First-principles data

* BeGa3AsTe4 [#1]: r²SCAN volume 28 Å³/atom
* Mg6PtO8 [#47]: r²SCAN computed band gap 2.9 eV
* SrV2O6 [#12]: r2SCAN+rVV10 Debye mean of the sound speeds 2.16 km/s, highest sound speed in any direction 6.88 km/s, lowest sound speed in any direction 0.73 km/s, acoustic impedance of a polycrystal 15.4 MRayl, least lattice thermal conductivity at 300 K by Cahill's model 0.79 W/(m K)
* KGeP [#215]: HSE06 computed least direct gap 1.34 eV
* Th2NpSi2 [#127]: r²SCAN volume 25 Å³/atom
* Te [F222]: PBE net moment 0.0 μB/atom
* ZnAl2Se4 [#121]: r²SCAN net moment 0.0 μB/atom
* MgS [#223]: PBE volume 28 Å³/atom; vs experiment: MgS (Fm-3m): volume 17.61 Å³/atom (diffraction)